DFT results

Within SevenNet-0+D3(BJ) (machine-learned potential), C11H20N2O3 [P1] is found to have a V/N of 8.1 A^3/atom. Experiment gives C11H20N2O3 (P1) a volume of 8.64 Å³/atom (298 K, diffraction).